Calculations on Ag2InGaSe4 (I-4) with r2SCAN+rVV10 yield a highest mode slope of 6.7 cm-1/GPa, a highest mode Gruneisen parameter of 1.58, a least Gruneisen parameter of modes from 50 cm-1 of -0.3 and a bulk modulus of 57 GPa. Calculations on ScFe4Al8 (I4/mmm, #139) with r2SCAN yield a highest mode slope of 5.3 cm-1/GPa, a highest mode Gruneisen parameter of 1.56, a least Gruneisen parameter of modes from 50 cm-1 of 0.89 and a bulk modulus of 121 GPa. With r2SCAN, we obtain for Ce2N2Se (P-3m1, #164) a highest mode slope of 1.2 cm-1/GPa, a highest mode Gruneisen parameter of 0.28, a least Gruneisen parameter of modes from 50 cm-1 of 0.28 and a bulk modulus of 113 GPa. With r2SCAN, we obtain for W3Mo (P4/mmm, #123) a highest mode slope of 1.7 cm-1/GPa, a highest mode Gruneisen parameter of 2.04, a least Gruneisen parameter of modes from 50 cm-1 of 1.1 and a bulk modulus of 307 GPa. With r2SCAN, we obtain for Zr2Fe3Si (P6_3/mmc, #194) a highest mode slope of 4.8 cm-1/GPa, a highest mode Gruneisen parameter of 1.92, a least Gruneisen parameter of modes from 50 cm-1 of 0.84 and a bulk modulus of 145 GPa. Calculations on SrRh2Ge2 (I4/mmm, #139) with r2SCAN yield a highest mode slope of 2.9 cm-1/GPa, a highest mode Gruneisen parameter of 0.94, a least Gruneisen parameter of modes from 50 cm-1 of 0.9 and a bulk modulus of 84 GPa. Calculations on ilmenite-type magnesium metasilicate with r2SCAN yield a highest mode slope of 4.3 cm-1/GPa, a highest mode Gruneisen parameter of 1.13, a least Gruneisen parameter of modes from 50 cm-1 of 0.75 and a bulk modulus of 210 GPa. Measurements on MgSiO3 (R-3) find a bulk modulus of 212 GPa (ilmenite structure, 298 K, adiabatic). With r2SCAN, we obtain for ringwoodite (dimagnesium silicate) a highest mode slope of 4.6 cm-1/GPa, a highest mode Gruneisen parameter of 1.06, a least Gruneisen parameter of modes from 50 cm-1 of 0.71 and a bulk modulus of 192 GPa. Experimentally, Mg2SiO4 (Fd-3m) has a bulk modulus of 184 GPa (single crystal, single-crystal X-ray compression). Calculations on LaPtGe2 (Cmcm, #63) with r2SCAN yield a highest mode slope of 3.5 cm-1/GPa, a highest mode Gruneisen parameter of 1.61, a least Gruneisen parameter of modes from 50 cm-1 of 0.3 and a bulk modulus of 105 GPa. Calculations on Sr7Ir4O19 (P-1, #2) with r2SCAN yield a highest mode slope of 6.5 cm-1/GPa, a highest mode Gruneisen parameter of 0.91, a least Gruneisen parameter of modes from 50 cm-1 of 0.37 and a bulk modulus of 107 GPa. With r2SCAN, we obtain for SrGeV2O8 (C2/c, #15) a highest mode slope of 1.5 cm-1/GPa, a highest mode Gruneisen parameter of 0.10, a least Gruneisen parameter of modes from 50 cm-1 of 0.02 and a bulk modulus of 66 GPa. With r2SCAN, we obtain for LaNiSi (I4_1md, #109) a highest mode slope of 6.8 cm-1/GPa, a highest mode Gruneisen parameter of 2.19, a least Gruneisen parameter of modes from 50 cm-1 of 1.01 and a bulk modulus of 97 GPa. With r2SCAN+rVV10, we obtain for Ag2Al2Te3S (C2, #5) a highest mode slope of 10.8 cm-1/GPa, a highest mode Gruneisen parameter of 1.35, a least Gruneisen parameter of modes from 50 cm-1 of -0.1 and a bulk modulus of 51 GPa. Calculations on chalcopyrite TlCuS2 with r2SCAN yield a highest mode slope of 8.0 cm-1/GPa, a highest mode Gruneisen parameter of 1.77, a least Gruneisen parameter of modes from 50 cm-1 of -1.0 and a bulk modulus of 64 GPa. Calculations on MgHg3Te4 (I-42m, #121) with r2SCAN+rVV10 yield a highest mode slope of 10.9 cm-1/GPa, a highest mode Gruneisen parameter of 1.81, a least Gruneisen parameter of modes from 50 cm-1 of 1.5 and a bulk modulus of 42 GPa. With r2SCAN, we obtain for Ca2HfO4 (Pbam, #55) a highest mode slope of 4.0 cm-1/GPa, a highest mode Gruneisen parameter of 0.81, a least Gruneisen parameter of modes from 50 cm-1 of 0.6 and a bulk modulus of 135 GPa. With r2SCAN+rVV10, we obtain for CuIn3Sb2Te2 (P-4m2, #115) a highest mode slope of 4.5 cm-1/GPa, a highest mode Gruneisen parameter of 1.18, a least Gruneisen parameter of modes from 50 cm-1 of 1.18 and a bulk modulus of 48 GPa. With r2SCAN, we obtain for bowieite (dirhodium trisulfide) a highest mode slope of 4.2 cm-1/GPa, a highest mode Gruneisen parameter of 1.57, a least Gruneisen parameter of modes from 50 cm-1 of 0.6 and a bulk modulus of 161 GPa. Calculations on Er3Cu4Si4 (Immm, #71) with r2SCAN yield a highest mode slope of 4.3 cm-1/GPa, a highest mode Gruneisen parameter of 1.28, a least Gruneisen parameter of modes from 50 cm-1 of 1.28 and a bulk modulus of 120 GPa. Calculations on BaMn2Sn2 (I4/mmm, #139) with r2SCAN yield a highest mode slope of 4.7 cm-1/GPa, a highest mode Gruneisen parameter of 1.21, a least Gruneisen parameter of modes from 50 cm-1 of 1.21 and a bulk modulus of 49 GPa. Calculations on monoclinic wolframite scandium orthoniobate with r2SCAN yield a highest mode slope of 4.3 cm-1/GPa, a highest mode Gruneisen parameter of 0.92, a least Gruneisen parameter of modes from 50 cm-1 of -4.0 and a bulk modulus of 177 GPa. With r2SCAN, we obtain for Ti2Sn (P6_3/mmc, #194) a highest mode slope of 3.8 cm-1/GPa, a highest mode Gruneisen parameter of 1.62, a least Gruneisen parameter of modes from 50 cm-1 of 0.1 and a bulk modulus of 121 GPa. Calculations on Ti3C2N (Immm, #71) with r2SCAN yield a highest mode slope of 3.0 cm-1/GPa, a highest mode Gruneisen parameter of 1.19, a least Gruneisen parameter of modes from 50 cm-1 of 1.19 and a bulk modulus of 276 GPa. Calculations on TiB (titanium monoboride) (Pnma, #62) with r2SCAN yield a highest mode slope of 4.0 cm-1/GPa, a highest mode Gruneisen parameter of 1.10, a least Gruneisen parameter of modes from 50 cm-1 of 1.04 and a bulk modulus of 215 GPa. Calculations on A15 trimolybdenum silicide (Pm-3n, #223) with r2SCAN yield a highest mode slope of 2.5 cm-1/GPa, a highest mode Gruneisen parameter of 1.97, a least Gruneisen parameter of modes from 50 cm-1 of 1.5 and a bulk modulus of 264 GPa. With r2SCAN, we obtain for L12 Pt3Ag (Pm-3m, #221) a highest mode slope of 2.2 cm-1/GPa, a highest mode Gruneisen parameter of 2.44, a least Gruneisen parameter of modes from 50 cm-1 of 2.4 and a bulk modulus of 222 GPa. With r2SCAN, we obtain for CaO3 (Aea2, #41) a highest mode slope of 2.6 cm-1/GPa, a highest mode Gruneisen parameter of 0.23, a least Gruneisen parameter of modes from 50 cm-1 of -1.1 and a bulk modulus of 79 GPa. Calculations on wollastonite-type calcium metagermanate with r2SCAN yield a highest mode slope of 8.0 cm-1/GPa, a highest mode Gruneisen parameter of 0.73, a least Gruneisen parameter of modes from 50 cm-1 of -3.5 and a bulk modulus of 86 GPa. In the lab, it shows a bulk modulus of 82 GPa (wollastonite). With r2SCAN, we obtain for RuAl2 (I4/mmm, #139) a highest mode slope of 3.1 cm-1/GPa, a highest mode Gruneisen parameter of 1.26, a least Gruneisen parameter of modes from 50 cm-1 of 1.26 and a bulk modulus of 184 GPa. With r2SCAN, we obtain for rhombohedral silver bismuth diselenide (R-3m, #166) a highest mode slope of 3.5 cm-1/GPa, a highest mode Gruneisen parameter of 1.40, a least Gruneisen parameter of modes from 50 cm-1 of 1.0 and a bulk modulus of 61 GPa. With r2SCAN, we obtain for WCoP2 (P63/mmc) a highest mode slope of 2.5 cm-1/GPa, a highest mode Gruneisen parameter of 1.43, a least Gruneisen parameter of modes from 50 cm-1 of 1.36 and a bulk modulus of 228 GPa. With r2SCAN+rVV10, we obtain for 2H-stannic sulfide a highest mode slope of 1.0 cm-1/GPa, a highest mode Gruneisen parameter of 0.07, a least Gruneisen parameter of modes from 50 cm-1 of 0.07 and a bulk modulus of 25 GPa. Measurements on it find a bulk modulus of 27.9 GPa.